* rhombohedral InSe, free-standing 2D crystal, layer count 3: r²SCAN+D3(BJ) electron affinity 4.58 eV [measured: InSe (layered, R3m): electron affinity 4.45 eV (few layers)]